Simulation summary

formula & space group & case & lab value & functional & remark & result \\
\hline
ordered Sb$_2$S$_{1.5}$Se$_{1.5}$ & Pmc2$_1$, orthorhombic & - & Sb2S1.5Se1.5 (alloy, Pnma): band gap = 1.33 eV (nanostructure, optical absorption) & HSE06@PBE & - & calculated smallest direct gap 1.412 eV \\
CoNiGeSi & P21 & (001) surface, 9.2 Å film & - & SevenNet-l3i5 (machine-learned potential) & - & surface energy 0.78 J/m² \\
MgZn2O3 & Cm & - & - & SevenNet-l3i5 (machine-learned potential) & - & volume 12.3 Å³ per atom \\
TaNbC & P3m1, trigonal & Pb substituting for Ta (Pb$_{Ta}$), 25% Pb substitution & - & DFT (PBEsol) & - & lattice constant a 3.123 Å; lattice constant c 5.064 Å; mean distance from the doped site to its 3 nearest neighbours 2.560 Å; change in volume per atom 4.021 % \\
L12 Au$_3$Li & - & (1 1 1) slab, slab thickness = 4.6 Å & - & DFT (PBE) & doubtful: it includes the strain energy of another functional's geometry & surface energy 0.76 J/m² \\
PtAgCu2 & Pmm2 & (110) surface, 4.4 Å film & - & DFT (PBEsol) & doubtful & density of states within about 0.2 eV of the Fermi level 0.506 states/eV per atom \\
Na4MgTe2Cl2 & I4/mmm & - & - & DFT-LDA & - & hole mass (harmonic mean over directions) 0.526 m_e; shear modulus (Hill average) 17.57 GPa; Young's modulus (Hill average) 44.71 GPa; elastic constant C11 63.69 GPa; elastic constant C12 22.63 GPa \\
NbSi$_2$ & - & (0001) slab, approx. thickness 9 Å, Cr instead of the outermost Nb & - & DFT (PBEsol) & - & net magnetic moment 0.38 μB per atom \\
FeSi-type RuSi & - & (0 0 1) slab, slab thickness = 16.6 Å & - & MACE-MPA-0 (machine-learned potential) & - & surface energy 2.04 J/m² \\
Ga4AlAs4Sb & Cm & (010) surface, 8.1 Å film & - & DFT (PBEsol) & - & surface energy 0.67 J/m² \\
ordered Ga$_{0.4}$Al$_{0.6}$P$_{0.8}$As$_{0.2}$ & Cm, monoclinic & neutral Ga vacancy (V$_{Ga}$) (next to 3 As and 1 P), 30-site supercell, all Δμ = 0 relative to the elemental phases & - & PET-OMat-S+D3(BJ) (machine-learned potential) & - & formation energy 3.32 eV \\
Al$_7$P$_3$As$_4$ & C2, monoclinic & Mg substituting for Al (Mg$_{Al}$) (site 2 of 4), substituted fraction x = 1/14 & - & PET-OMat-S (machine-learned potential) & - & substitution energy 0.70 eV \\
GeSnSSe & R3m & neutral Sn vacancy, 28-atom cell, from the pure elements & - & MACE-MPA-0 (machine-learned potential) & - & formation energy 0.29 eV \\
Sn2SSe3 & Cm & sheet, 3 layers & - & PBEsol+D3 & - & hole mass (harmonic mean over directions) 0.360 m_e \\
WIrO$_4$ & Cmmm, orthorhombic & (1 0 0) slab, slab thickness = 6.6 Å & - & BLYP & doubtful: it includes the strain energy of another functional's geometry & surface energy 1.23 J/m² \\
PbSnTe$_2$ & P4/mmm, tetragonal & (1 1 0) slab, slab thickness = 16.2 Å & - & DFT (PBE) & doubtful & surface energy 0.05 J/m² \\
AuLiGa & F$\bar{4}$3m, cubic & Cu substituting for Li (Cu$_{Li}$), 25% Cu substitution & - & WC & - & density of states within about 0.4 eV of the Fermi level 0.408 states/eV per atom \\
ordered Sc$_{0.8}$Al$_{0.2}$N & C2/m, monoclinic & neutral N vacancy (V$_{N}$) (next to 6 Sc), 30-atom host supercell & - & r2SCAN meta-GGA & - & calculated widest gap near the Fermi level 0.577 eV; calculated gap between filled and empty levels 0.000 eV \\
CdPbSSe & R3m, rhombohedral & - & - & PBE+D3(BJ) & - & calculated widest gap near the Fermi level 0.577 eV; calculated gap between filled and empty levels 0.577 eV \\
Mn$_3$Ir & P6$_3$/mmc, hexagonal & (0001) slab, slab thickness = 8.1 Å & - & PBE+rVV10L & doubtful: it includes the strain energy of another functional's geometry & surface energy 3.06 J/m² \\
Zn$_2$AlCr$_3$S$_8$ & R$\bar{3}$m, rhombohedral & - & - & DFT (PBE) & - & hole mass (harmonic mean over directions) 2.409 m_e; shear modulus (Hill average) 43.49 GPa; Young's modulus (Hill average) 111.9 GPa; highest zone-centre vibration of the computed cell 391.4 cm⁻¹; largest spin moment on one atom 2.674 μB; energy of mixing from ZnCr2S4 and ZnAl2S4 in the I41/amd structure -2.979 meV/atom \\
ZrSnSe$_4$ & P2/m, monoclinic & isolated sheet, 1-layer slab & - & DFT-LDA & - & density of states within about 0.2 eV of the Fermi level 0.231 states/eV per atom \\
Al$_3$As$_2$Sb & I$\bar{4}$m2, tetragonal & (1 0 0) slab, slab thickness = 6.3 Å & - & HSE06 hybrid DFT & - & calculated smallest direct gap 0.923 eV \\
HfTa$_2$C$_3$ & I4/mmm, tetragonal & Mo substituting for Hf (Mo$_{Hf}$), substituted fraction x = 1/5 & - & r2SCAN meta-GGA & - & substitution energy 2.42 eV \\
CdCO$_3$ & Pnma, orthorhombic & - & CdCO3 (R-3c): volume = 11.39 Å³/atom (diffraction) & r2SCAN meta-GGA & - & volume 11.9 Å³ per atom \\
CSi3 & P-4m2 & Al substituting for Si (next to 2 C), 1 in 24 & - & DFT (PBEsol) & - & lattice constant c 5.142 Å; mean distance from the doped site to its 2 nearest neighbours 2.040 Å; change in volume per atom -1.675 % \\
fluorite-type NbH$_2$ & - & C substituting for H (C$_{H}$), substituted fraction x = 1/16 & - & DFT-LDA & doubtful: it includes the strain energy of another functional's geometry & substitution energy 2.31 eV \\
ordered In$_{0.5}$Al$_{0.5}$P$_{0.5}$As$_{0.5}$ & R3m, rhombohedral & Si substituting for P (Si$_{P}$) (next to 1 Al and 3 In), substituted fraction x = 1/8 & - & DFT-LDA & - & calculated gap between filled and empty levels 0.000 eV \\
ordered W$_{0.5}$Mo$_{0.5}$S$_{0.5}$Te$_{1.5}$ & P3m1, trigonal & neutral Mo on the W site (Mo$_{W}$), 24-atom host supercell & - & HSE06@PBE & - & calculated widest gap near the Fermi level 0.878 eV; calculated gap between filled and empty levels 0.878 eV \\
Ga$_4$Al$_2$P$_5$N & C2, monoclinic & neutral interstitial Al (Al$_{i}$), 36-site supercell, all Δμ = 0 relative to the elemental phases & - & PET-OMAD-S (machine-learned potential) & - & formation energy 1.89 eV \\
BaAg$_2$S$_2$ & P$\bar{3}$m1, trigonal & - & volume = 23.97 Å³/atom (diffraction) & MACE-MPA-0 (machine-learned potential) & - & volume 24.8 Å³ per atom \\
ordered Zr$_{0.25}$Ti$_{0.75}$SO & Cm, monoclinic & - & - & r2SCAN meta-GGA & doubtful: it includes the strain energy of another functional's geometry & energy of mixing from ZrTi3O8 and ZrTi3S8 in the Cm structure 76.69 meV/atom \\